DFT results

Ga substituting for Cd in Cd2Zn3O5 [Imm2] (1 in 6) was studied in r²SCAN, where its lattice constant a equals 3.338 Å, its lattice constant b equals 16.76 Å, its lattice constant c equals 4.706 Å, its mean distance from the doped site to its 4 nearest neighbours equals 1.883 Å and its change in volume per atom equals -1.691 %.

A two-dimensional crystal of Ti$_2$Sn$_3$Se$_{10}$ [C2/m] (1L nanosheet) was studied in HSE06+D3(BJ) (remark: doubtful: it includes the strain energy of another functional's geometry), where its formation energy equals -0.5 eV/atom.

Within PET-OMat-S+D3(BJ) (machine-learned potential), Mg$_2$ZnCd$_2$HgTe$_6$ [Cm] is found to have a transverse speed of sound in a polycrystal of 1.532 km/s and an elastic Debye temperature of 159.8 K.

Within GGA-PBEsol, a (100) slab of CaIr$_2$In$_7$ [I4/mmm] (9.1 Å thick film) is found to have a density of states within about 0.2 eV of the Fermi level of 0.555 states/eV per atom.

A (010) slab of CaMg$_2$S$_3$ [Immm] (13.5 Å thick film) was studied in SCAN+rVV10 (remark: doubtful: it includes the strain energy of another functional's geometry), where its surface energy equals 0.6 J/m2.

ZrPt$_2$S$_2$Se$_4$ [P3m1] was studied in rVV10, where its density of states within about 0.4 eV of the Fermi level equals 0.194 states/eV per atom, its shear modulus (Hill average) equals 27.73 GPa, its Young's modulus (Hill average) equals 69.14 GPa, its elastic constant C11 equals 140.8 GPa, its elastic constant C12 equals 41.00 GPa and its elastic constant C13 equals 22.17 GPa.

Cs2TeCl4I2 [I4/mmm] was studied in optPBE-vdW (remark: doubtful: it includes the strain energy of another functional's geometry), where its formation energy equals -1.4 eV/atom.

Within MS0, In substituting for Hf (10-fold site) in Hf3Te2 [I4/mmm] (1 in 15) is found to have a density of states within about 0.4 eV of the Fermi level of 0.526 states/eV per atom.

Within MS1, Mg$_2$Sc$_2$Pd$_5$Pt$_7$ [I-42m] is found to have a theoretical band gap of 0.0 eV.

A (100) slab of K$_2$HgSnSe$_4$ [I-42m] (12.0 Å thick film) was studied in r²SCAN, where its electron affinity equals 3.7 eV.

Within HSE06, a (11-20) slab of KLaS$_2$ [R-3m] (4.2 Å thick film) is found to have a theoretical smallest direct gap of 3.827 eV.

Within r²SCAN, Sb substituting for S (next to 2 Hg and 2 Zn) in HgZn2S3 [Cm] (1 in 15) is found to have a lattice constant a of 6.884 Å, a lattice constant b of 11.97 Å, a lattice constant c of 3.864 Å, a mean distance from the doped site to its 4 nearest neighbours of 2.631 Å and a change in volume per atom of 2.309 %.

A film, in (11-20) orientation, of PtPdNi$_2$ (≈8-Å-thick layer) was studied in optB88-vdW, where its work function equals 4.9 eV.

The (110) surface of Ca2PtAu [P4/mmm] (9.9 Å film) was studied in MACE-MPA-0 (machine-learned potential), where its surface energy equals 0.6 J/m2.

Within r²SCANh, a neutral As vacancy (next to 2 Cd and 2 Zn) in CsCdZn$_3$As$_3$ [Pmm2] (32-site supercell) (remark: doubtful) is found to have a net spin moment of the cell of 0.500 μB and a largest spin moment on one atom of 0.086 μB.

La$_4$Al$_2$O [I4/mmm] was studied in HSE06, where its theoretical band gap equals 0.0 eV.

ε-InSe [P-6m2] was studied in HISS, where its theoretical widest gap near the Fermi level equals 1.476 eV and its theoretical gap between filled and empty levels equals 1.476 eV. In experiments on it, the band gap is 1.31 eV (4 K, near-band-edge photoluminescence peak).

A (010) slab of Hf$_2$CuGe [P2$_1$/m] (3.7 Å thick film) was studied in GGA-PBEsol, where its work function equals 3.9 eV.

A (110) slab of ScHfCoZn [P4mm] (9.0 Å thick film) was studied in HSE06 (remark: doubtful: it includes the strain energy of another functional's geometry), where its surface energy equals 1.8 J/m2.

Within HSE06, a substitutional Ni impurity at the Al site (next to 9 Al and 5 Ru) in Ru$_2$Al$_3$ [I4/mmm] (substitution level 1/27) is found to have a density of states within about 0.4 eV of the Fermi level of 0.235 states/eV per atom.

KTaN2 [I-42d] was studied in sX-LDA, where its theoretical smallest direct gap equals 3.087 eV and its hole mass (harmonic mean over directions) equals 0.901 m_e. In the lab, KTaN2 (Pbca) shows a band gap of 2.5 eV (powder, diffuse reflectance).

Within r²SCAN, ordered Hf$_{0.75}$Zr$_{0.25}$PdCuIn [P-43m] is found to have a density of states within about 0.4 eV of the Fermi level of 0.386 states/eV per atom and an energy of mixing from ZrPdCuIn and HfPdCuIn in the F-43m structure of -0.520 meV/atom.

CoAgAl$_2$ [Fm-3m] was studied in EAM (force field), where its volume equals 16 Å³/atom.

A (110) slab of Ti$_2$Nb$_2$CN$_3$ [P4mm] (8.7 Å thick film) was studied in r²SCAN, where its work function equals 3.0 eV.